Computed values

compound	symmetry	case	functional	remark	result	experiment
WSSe	P-3m1, no. 164	free-standing 2D crystal, 4-layer	GGA-PBE	-	IP 4.4 eV	-
Na2O	Fm-3m	(111) surface, 12.8 Å film	GGA-PBEsol	-	IP 3.1 eV	-
GeSiO4	P-42_1m, no. 113	point defect Sn(Ge), substituted fraction x = 1/4	r²SCAN	doubtful	substitution energy 0.9 eV	-
GaAlP2	R3m, no. 160	point defect V(P)^0 (next to 3 Al and 1 Ga), pure-element reservoirs, 28-atom supercell	MACE-MPA-0 (machine-learned potential)	-	ΔE_f 3.1 eV	-
HfTiGe2Si2	F222, no. 22	-	r²SCAN	-	density of states within about 0.4 eV of the Fermi energy 0.326 states/eV per atom	-
TaSe2	P6_3/mmc, no. 194	free-standing 2D crystal, 2-layer	optB88-vdW	-	density of states within about 0.2 eV of the Fermi energy 0.828 states/eV per atom	-
Hf3TiN4	Pm-3m, no. 221	-	GGA-PBE	-	density of states within about 0.4 eV of the Fermi energy 0.377 states/eV per atom	-
Sn2CSi5	Cmm2, no. 35	point defect V(Si)^0 (site 1 of 3), 32-atom simulation cell	GGA-PBEsol	-	calculated occupied-unoccupied gap 0.000 eV	-
W3MoSe4S4	Pm, no. 6	-	PET-OMat-S+D3(BJ) (machine-learned potential)	-	volume 19 Å³ per atom	-
LaRu2As2	I4/mmm	(100) surface, 6.3 Å film	GGA-PBEsol	-	γ_surf 1.7 J/m²	-
LiBC5(010)	Amm2, no. 38	slab thickness = 3.8 Å	PBEsol+D3(BJ)	-	density of states within about 0.2 eV of the Fermi energy 0.171 states/eV per atom	-
NiCu(001)	P4/nmm, no. 129	slab thickness = 14.1 Å	PET-OMat-S (machine-learned potential)	-	γ_surf 1.7 J/m²	-
Sb3As	R3m, no. 160	-	PET-OMat-S (machine-learned potential)	-	ω_max(Γ) of the simulation cell 179.0 1/cm	-
K2GeAs2	Ibam	neutral As vacancy, 30-atom cell	r2SCANh	-	calculated occupied-unoccupied gap 0.818 eV; net spin magnetization integrated over the cell 1 μB; highest spin moment of any atom 0.136 μB	-
In2Ga2SSe3	P3m1	neutral Ga vacancy (next to 1 Ga and 3 Se), 32-atom cell, from the pure elements	r2SCAN+D3(BJ)	doubtful: it includes the strain energy of another functional's geometry	ΔE_f 3.1 eV	-
PtTe(10-11)	R-3m, no. 166	slab thickness = 10.1 Å	GGA-PBE	-	electron work function 4.7 eV	-
rutile HfO2	P42/mnm	(001) surface, 4.8 Å film	HSE06@PBE	-	calculated minimum direct band gap 4.116 eV	bulk HfO2 (monoclinic, P21/c): smallest direct gap 5.61 eV (powder, 300 K, diffuse reflectance)
Nb2V2CN3(100)	Imm2, no. 44	slab thickness = 7.2 Å	r²SCAN	-	γ_surf 3.0 J/m²	-
WMoSi4	I4_1/amd, no. 141	-	GGA-PBEsol	-	a 4.528 Å; cell length c 15.65 Å; ρ 8.118 g/cm^3; nearest-neighbor distance averaged over all atoms 2.590 Å; minimum atomic pair distance r_min 2.583 Å	-
NaLiTaNbO6	R3, no. 146	point defect V(Li)^0, pure-element reservoirs, 40-atom supercell	GGA-PBEsol	-	ΔE_f 5.5 eV	-
CrMnTe2(110)	P4/mmm, no. 123	slab thickness = 8.6 Å	LDA	-	magnetization M 2.2 μ_B/atom	-
PbSn3O4	P4mm, no. 99	-	PBE+D3(BJ)	-	volume 18 Å³ per atom	-
CoNiSi2	Pmn21	(100) surface, 7.8 Å film	GGA-PBEsol	-	γ_surf 2.3 J/m²	-
MgZnNF(11-20)	P-6m2, no. 187	slab thickness = 7.0 Å	HSEsol	-	IP 5.4 eV	-